Simulation summary

According to DFT-r2SCAN, HfCoAs (P4/nmm, No. 129) has a largest atomic moment of 0.69 μB, a magnetisation of 0.00 T, a size of the spin polarisation at Fermi level of 0.00 % and a lead of parallel spins over the best other order of -8 meV per magnetic atom.

According to r²SCAN+rVV10, calcite LuBO3 (R-3c, No. 167) has a volume of 11.2 Å³ per atom. Experiment gives it a volume of 11.31 Å³/atom (diffraction).

At the r²SCAN+rVV10 level, TaNb2VSe8 (R3m) shows a density of 6.62 g/cm³, an energy above competing phases of 19 meV/atom, a cohesive energy of 4.98 eV/atom and a states at Fermi level of 0.33 per eV per atom.

According to r²SCAN+U, Rb2WF6 (P-3m1, No. 164) (remark: the magnetic order is undecided) has a net moment of 0.22 μB per atom.

At the DFT-r2SCAN level, alpha-SrSiO3 (C2/c) shows an electronic permittivity by r2SCAN of 2.63.

At the DFT-r2SCAN level, LuFe2Si2 (I4/mmm, No. 139) shows a net moment of 0.99 μB per atom.

According to r²SCAN+rVV10, CaBi6O4(PO4)4 (P-1, No. 2) has a net moment of 0.00 μB per atom.

According to DFT-r2SCAN, a (10-10)-oriented Cd2SnO4 surface (R-3, No. 148) (remark: perhaps lowered by a distortion) has a surface energy of 0.77 J/m².

According to DFT-PBEsol, a (100)-oriented ScZr5N4 surface (C2/m, No. 12) has a work function of 3.31 eV.

According to r²SCAN, against HSE06's band edges, interstitial Cl in rock-salt ZnO (Fm-3m) has a defect's donor level, below the conduction-band bottom of 0.78 eV, a defect's acceptor level, above the valence-band top of 1.95 eV and a defect's deepest level, from the nearer band edge of 0.78 eV.

At the the study of a defect (r²SCAN, against HSE06's band edges) level, an interstitial Cu atom in Sr4Sn4O11 (P1, No. 1) shows a defect's formation energy in mid-gap, under the growth that favours it of 2.51 eV and an interstitial's formation energy in mid-gap, from its element of 2.51 eV.

At the DFT-r2SCAN level, Ti8Nb2Os (C2/m, No. 12) shows a density of 6.79 g/cm³, an energy above competing phases of 30 meV/atom, a cohesive energy of 5.44 eV/atom and a states at Fermi level of 1.09 per eV per atom.

At the r²SCAN+rVV10 level, Cu2GaAlO4 (P2/m, No. 10) shows a mean surface energy of the equilibrium shape of 1.28 J/m², a share of the equilibrium shape on its main form of face of 56 %, a flatness of the equilibrium shape of 1.013, an elongation of the equilibrium shape of 1.71, a sphericity of the equilibrium shape of 0.82 and a formation energy of a 5 nm particle of -1.811 eV per atom.

At the DFT-r2SCAN level, the (201) surface of ErNiGe (Pnma) (no spin) shows a surface energy of 1.53 J/m².

According to r²SCAN+U+rVV10, a (112)-oriented BiNiO4 surface (I41md, No. 109) (remark: may be polar) has a surface energy of 0.91 J/m².

At the the study of adsorption in HSE06 (starting from r²SCAN's structures) level, a (0001)-oriented Ag6TcF12 surface (R-3, No. 148) shows an adsorption energy of CO by HSE06 of -0.48 eV.

According to DFT-r2SCAN, Dy2Re2Si2B (C2/m, No. 12) has a volume of 17.4 Å³ per atom.

According to DFT-r2SCAN, ordered ZnTe0.2Se0.8 (I-4, No. 82) has a net moment of 0.00 μB per atom.

According to DFT-r2SCAN, the (301) surface of La9In4 (I4/m) has a surface energy of 0.84 J/m².

According to DFT-r2SCAN, ordered Ta1.5Nb0.5S3 (P6322, No. 182) has a density of 7.47 g/cm³, an energy above competing phases of -22 meV/atom and a cohesive energy of 6.08 eV/atom.

According to G0W0@r²SCAN, As2O3 (P21, No. 4) has a calculated band gap by G0W0 of 5.68 eV. When As2O3 (phase not stated) is measured, the band gap is 4.0 eV (approximate value).

At the DFT-r2SCAN level, Na6CuGe2 (R-3m) shows a bulk modulus of 23 GPa.

According to G0W0@r²SCAN, BaBi2O6 (P-31m, No. 162) has a calculated excess of the least direct gap over the band gap by G0W0, before the exciton of 0.06 eV.

According to r²SCAN+rVV10, Au2Bi3 (P63/mmc, No. 194) has an energy of formation of 0.03 eV per atom.

According to HSE06+D3, Cu2TeSe3 (P21) has an energy of formation of -0.08 eV per atom.

At the r²SCAN+rVV10 level, Hf2PbC (P63/mmc, No. 194) shows a volume of 17.8 Å³ per atom.

According to DFT-r2SCAN, La5PTe4 (I4/mmm, No. 139) has a volume of 33.0 Å³ per atom.

At the DFT-r2SCAN level, a (112)-oriented Fe5Sn7 surface (I4mm, No. 107) shows a surface energy of 0.78 J/m².

At the DFT-HSE06 level, Ga2AlN3 (Imm2, No. 44) shows a net moment of 0.00 μB per atom.

At the DFT-r2SCAN level, a (211)-oriented AuCu3-type LaSn3 surface shows a surface energy of 0.63 J/m².

At the DFT-r2SCAN level, ScHf3O (Pm-3m, No. 221) shows a volume of 18.4 Å³ per atom.

According to r²SCANh, TaBe8Sn7As16 (I-4) has a density of 5.38 g/cm³ and an energy above competing phases of 68 meV/atom.